tetragonal Zr4Zn3In [P4/mmm, No. 123] was studied in SevenNet-0 (machine-learned potential), where its K0 equals 89 GPa. monoclinic Rb2ThAu2Se4 [C2/m, No. 12] was studied in r²SCAN (remark: without LO-TO splitting), where its highest-frequency Γ mode without LO–TO splitting equals 183 cm^-1. Within PBEsol, trigonal TlGa3Al2N6 [P3m1, No. 156] (remark: without LO-TO splitting) is found to have a highest-frequency Γ mode without LO–TO splitting of 793 cm^-1. Within HSE06, cubic Ru7Rh [Fm-3m, No. 225] (remark: doubtful: it includes the strain energy of another functional's geometry) is found to have an enthalpy of formation of 0.13 eV/atom. Within PBEsol, monoclinic SrAuO2 [C2/m, No. 12] is found to have a K0 of 92 GPa. Within SOGGA, Fe2C [I4/mcm] (on the lattice of Fe2B) is found to have a magnetic moment per atom of 1.21 μB/atom. Measurements on unstrained Fe2C (χ, C2/c) find a saturation moment per atom of 1.17 μB. tetragonal Mg2YAg3 [P4/mmm, No. 123] was studied in r²SCAN (remark: doubtful), where its electrical resistivity at 300 K equals 10.7 uOhm cm. VW3CN3 [Pmm2] was studied in HSE06, where its enthalpy of formation equals -0.45 eV/atom. monoclinic Rb2Te5 [C2/m, No. 12] was studied in r²SCAN+SOC, where its calculated band gap equals 0.53 eV. geikielite (MgTiO3) [R-3] (+1% biaxial strain in the (11-20) plane) was studied in rigid-ion Morse (force field), where its volume equals 10.7 Å3/atom. Experimentally, unstrained MgTiO3 (R-3) has a volume of 10.25 Å³/atom (diffraction). TaZr2CN2 [I4mm] was studied in PBEsol, where its K0 equals 281 GPa. hexagonal CuCN [P6mm, No. 183] was studied in HSE06+D3, where its min. optical phonon freq. at Γ (imag. as negative) equals 199.0 cm^-1. Within PBEsol+SOC, BaCd2CuO4 [Amm2] is found to have a density of states within about 0.4 eV of the Fermi energy of 0.267 states/eV per atom. Within rVV10, monoclinic TiSnSe4 [C2/m, No. 12] (under biaxial strain of -1.2% in the (100) plane) (remark: without LO-TO splitting) is found to have a highest-frequency Γ mode without LO–TO splitting of 248 cm^-1. Within LDA+SOC, tetragonal CdSc3Ag2 [P4/mmm, No. 123] is found to have a density of states within about 0.2 eV of the Fermi energy of 0.948 states/eV per atom. Within MACE-MPA-0 (machine-learned potential), tetragonal LiBaScAs2 [I-4m2, No. 119] is found to have an enthalpy of formation of -1.09 eV/atom. Within mBEEF, orthorhombic Ga5P4Sb [Imm2, No. 44] (under biaxial strain of +1% in the (100) plane) is found to have a mean in-plane stress σ∥ (positive = tensile) of 1.583 GPa. ZnTe (under uniaxial strain of +1.5% in the [111] direction) was studied in r²SCAN, where its E_strained − E_unstrained equals 1.644 meV/atom and its σ (uniaxial, tension positive) equals 1.228 GPa. Within SCAN, cubic VFeCoGa [F-43m, No. 216] is found to have a magnetic moment per atom of 0.25 μB/atom. cubic MgHfNiZn [F-43m, No. 216] was studied in LDA, where its volume equals 14.9 Å3/atom. Within HSE06, monoclinic TlAlPAs [Cc, No. 9] is found to have a volume of 24.8 Å3/atom. Within SCAN, hexagonal Ti4InAlC2 [P-6m2, No. 187] is found to have a volume of 14.4 Å3/atom. tetragonal Pt3Pd [I4/mmm, No. 139] (under biaxial strain of -1.5% in the (001) plane) was studied in PET-OMAD-S (machine-learned potential) (remark: without LO-TO splitting), where its highest-frequency Γ mode without LO–TO splitting equals 208 cm^-1. Within PBEsol, MnP-type NiSi [Pnma] (+2% biaxial strain in the (100) plane, other dimensions held) (remark: doubtful) is found to have a density of states within about 0.2 eV of the Fermi energy of 0.259 states/eV per atom. tetragonal RuAl2 [I4/mmm, No. 139] (under uniaxial strain of -1.5% in the [110] direction) was studied in GAM, where its volume equals 13.6 Å3/atom. ScMnPb [P63/mmc] was studied in HSE06 (remark: doubtful), where its min. optical phonon freq. at Γ (imag. as negative) equals 47.62 cm^-1. Within r²SCAN, hexagonal SrZnSi [P6_3/mmc, No. 194] is found to have a density of states within about 0.2 eV of the Fermi energy of 0.191 states/eV per atom. Within r²SCAN+D3(BJ), monoclinic Hf2ZrS2Se4 [C2/m, No. 12] (under biaxial strain of -3% in the (001) plane) is found to have a lattice constant a of 13.46 Å, a b-axis length of 3.612 Å, a c-axis length of 9.006 Å, a D_calc of 6.512 g/cm3, a mean nearest-neighbour distance of 2.598 Å and a minimum first-shell distance around Hf of 2.522 Å. Within PET-MAD-S 1.6 (machine-learned potential), cubic MgCdIn4O8 [F-43m, No. 216] is found to have a K0 of 146 GPa. KGaSi [P63/mmc] was studied in PBEsol, where its volume equals 26.5 Å3/atom. monoclinic In2AlGaN3Sb [Pm, No. 6] was studied in PBEsol, where its K0 equals 104 GPa. wolframite-type ScTaO4 [P2/c] (+1% uniaxial strain along [100]) was studied in PBEsol (remark: without LO-TO splitting), where its highest-frequency Γ mode without LO–TO splitting equals 813 cm^-1.